Simulation summary

trigonal Al1 Bi1 Mg1 Te2 Zn1 (P3m1); HSE06; calculated electronic band gap: 1.19 eV
Tl2Mo4O13 (R3); r²SCAN+U; calculated electronic band gap: 2.23 eV
chalcopyrite cadmium germanium phosphide (I$\bar{4}$2d); DD-RSH-CAM with spin-orbit coupling; calculated electronic band gap: 1.70 eV [experiment: band gap = 1.8 eV]
rhombohedral Ba1 Na2 O8 W2 (R$\bar{3}$); HSE06; calculated electronic band gap: 6.66 eV
tetragonal As2 Ba1 Cd1 Mg1 (P4/nmm); HSE06+D3; calculated electronic band gap: 0.89 eV
hexagonal Ge1 Sn1 (P6$_3$mc); HSE06; calculated electronic band gap: 0.00 eV
orthorhombic disilicon dinitride oxide (Imm2); HSE06; calculated electronic band gap: 6.41 eV
orthorhombic aluminum arsenide (Pbam); r2SCAN; calculated electronic band gap: 2.02 eV [experiment: AlAs (F-43m): band gap = 2.16 eV (298 K)]
Ni3MnO6 (R3); r²SCANh; calculated electronic band gap: 1.93 eV
monoclinic diphosphorus triselenide (P2$_1$/c); HSE06; calculated electronic band gap: 2.48 eV
trigonal Li1 Na1 O4 Ta2 (P$\bar{3}$m1); HSE06; calculated electronic band gap: 2.56 eV
tetragonal Ge1 Si2 (P4$_2$/ncm); DD-r²SCANH with spin-orbit coupling; calculated electronic band gap: 1.25 eV
Pt3Te2 (C2/m); r²SCAN+D4; calculated electronic band gap: 0.00 eV
rhombohedral hafnium selenite (R$\bar{3}$); DD-RSH-CAM with spin-orbit coupling; calculated electronic band gap: 7.11 eV
Sn2SbTe2 (R3m); r²SCAN+rVV10 (remark: without spin-orbit coupling); calculated electronic band gap: 0.09 eV
monoclinic B2 Ir1 La2 Ni1 (P2$_1$); PBEsol; calculated electronic band gap: 0.00 eV